Simulation summary

| Crystal | Symmetry | System | Theory | Remark | Result | observed |
|---|---|---|---|---|---|---|
| Ba2FeLi | R3m, #160 | - | HSE06 | not the ground state | formation energy 0.33 eV/atom | - |
| Ba4Zr3O10 | I4/mmm, #139 | - | rigid-ion Morse (force field) | - | V/N 15.7 Å3/atom | - |
| ZrFeRhGa | F-43m, #216 | at 12 GPa | HSE06 | without LO-TO splitting | highest optical phonon frequency at Γ 274 cm⁻¹ | - |
| Ta3Mo5 | Im-3m | - | PET-OMAD-S (machine-learned potential) | - | G_Hill 71.87 GPa; Young's modulus (Voigt–Reuss–Hill average) 195.2 GPa; elastic stiffness constant C11 366.7 GPa; elastic stiffness constant C12 161.2 GPa; elastic stiffness constant C44 56.39 GPa; Poisson's ratio (Hill) 0.358 | - |
| Ba2Cu2SSe2 | C2/m, #12 | - | PET-OMAD-S (machine-learned potential) | - | G_Hill 24.13 GPa; Young's modulus (Voigt–Reuss–Hill average) 62.23 GPa; Poisson's ratio (Hill) 0.289; aggregate compressional wave velocity VP 3.695 km s⁻¹; polycrystalline transverse sound velocity 2.013 km s⁻¹; Debye temperature from elastic constants 233.1 K | - |
| Mg2GeSiN4 | I-4, #82 | - | PBEsol | - | calculated Eg (direct) 3.478 eV | - |
| AlNbO4 | Cmmm | -1.5% uniaxial strain along [100] | LDA | - | V/N 10.0 Å3/atom | - |
| Ti3LiAl2 | Cmmm, #65 | - | PET-OMAD-S (machine-learned potential) | - | V/N 15.6 Å3/atom | - |
| AuMg4 | I4/mmm, #139 | - | r2SCAN | - | lattice constant a 3.352 angstrom; length of lattice vector c 18.20 angstrom; calculated density 4.777 g/cm^3; avg. NN distance rNN 2.927 angstrom | - |
| ilmenite nickel titanate | R-3, #148 | +1.5% uniaxial strain along [1-100] | r2SCAN | not the ground state | V/N 10.1 Å3/atom | unstrained NiTiO3 (R-3): volume 10.08 Å³/atom (diffraction) |
| AgGa2Si5 | C2/m | - | PBEsol | - | average Si-site bond length (12 nearest neighbors) 2.860 angstrom | - |
| Ga2B2AsBi3 | C2, #5 | - | r2SCAN | - | density of states within about 0.4 eV of the Fermi energy 0.037 states/eV per atom; ω_max(Γ) of the simulation cell 542.5 cm⁻¹; E_mix (ref. Ga4AsBi3 and B4AsBi3, both I-42m) 64.73 meV atom⁻¹ | - |
| Ru2Pt | C2/c, #15 | - | r2SCAN | - | density of states within about 0.2 eV of the Fermi energy 1.009 states/eV per atom | - |
| AuPbBi | P3m1, #156 | - | HSE06 | doubtful: it relaxed to a cell whose proportions differ from the given one's by over 8% | lowest Γ-point phonon frequency excluding acoustic modes (imaginary reported as negative) 63.43 cm⁻¹ | - |
| Sn3SiGe4 | Cm, #8 | -1.5% uniaxial strain along [001] | r2SCAN | - | maximum first-shell Ge–neighbour separation r_max 2.657 angstrom; average transverse strain 0.366 % | - |
| HfTa3Nb2Au2 | I4mm, #107 | - | r2SCAN | - | calculated density 14.87 g/cm^3; avg. NN distance rNN 2.829 angstrom; lattice constant a 4.791 angstrom; length of lattice vector c 12.66 angstrom; average nearest-neighbor distance around Ta (CN = 14) 3.057 angstrom; average nearest-neighbor distance around Hf (CN = 14) 3.076 angstrom | - |
| ScInN2 | P3m1, #156 | - | WC | doubtful | hole effective mass mh* harmonically averaged over directions 0.556 m_e | - |
| SrMg2TeO6 | R-3, #148 | at 5 GPa | PBEsol | - | static relative permittivity 11.3 | - |
| LiAg2La3O6 | C2/m, #12 | - | optB88-vdW | doubtful: it includes the strain energy of another functional's geometry | formation energy -2.63 eV/atom | - |
| HfV2C2N | P3m1, #156 | - | PET-OMat-S (machine-learned potential) | - | elastic stiffness constant C44 168.7 GPa; Poisson's ratio (Hill) 0.235; aggregate compressional wave velocity VP 7.269 km s⁻¹; polycrystalline transverse sound velocity 4.278 km s⁻¹; Debye temperature from elastic constants 653.9 K | - |
| GaAlAsBi | P3m1, #156 | - | revM06 | - | calculated E_gap 1.14 eV | - |
| Ta2NbVN4 | Pmm2 | - | rVV10 | - | V/N 10.7 Å3/atom | - |
| TaVGa2 | Amm2, #38 | - | HSE06 | without LO-TO splitting | highest optical phonon frequency at Γ 313 cm⁻¹ | - |
| Pd2CoNi | C2/m, #12 | - | r2SCAN | - | calculated density 10.40 g/cm^3; avg. NN distance rNN 2.618 angstrom; lattice constant a 8.607 angstrom; unit-cell parameter b 2.680 angstrom; length of lattice vector c 4.649 angstrom; ∠(a, c) of the conventional cell 100.2 deg | - |
| AgVO3 | Cm | - | AK13 | - | calculated Eg (direct) 2.401 eV | - |
| AlIn3P3Sb | Pm | - | PBEsol | - | aggregate compressional wave velocity VP 4.727 km s⁻¹; polycrystalline transverse sound velocity 2.579 km s⁻¹; Debye temperature from elastic constants 288.8 K | - |
| CdSnGeO5 | C2/c, #15 | - | HSE06 | - | lattice constant a 6.928 angstrom; unit-cell parameter b 8.890 angstrom; length of lattice vector c 7.394 angstrom; calculated density 6.164 g/cm^3; avg. NN distance rNN 1.863 angstrom; ∠(a, c) of the conventional cell 114.8 deg | - |
| MgHgZn2O4 | P3m1, #156 | - | PBEsol | - | lowest Γ-point phonon frequency excluding acoustic modes (imaginary reported as negative) 20.62 cm⁻¹ | - |
| TiMo2CN2 | P3m1, #156 | - | HSE06 | - | K0 348 GPa | - |
| CsH2SI | Pmma | - | r2SCAN | - | formation energy -0.85 eV/atom | - |
| CaLaZn | I4mm, #107 | - | r2SCAN | - | basal-plane resistivity scaling figure of merit (ρ0λ) 16.86 10⁻¹⁶ Ω m²; ρ0 × λ (∥ c) 73.41 10⁻¹⁶ Ω m² | - |
| scandium aluminate | R3c, #161 | - | PBEsol | - | K0 190 GPa | ScAlO3 (orthorhombic perovskite, Pnma): bulk modulus 218 GPa (298 K) |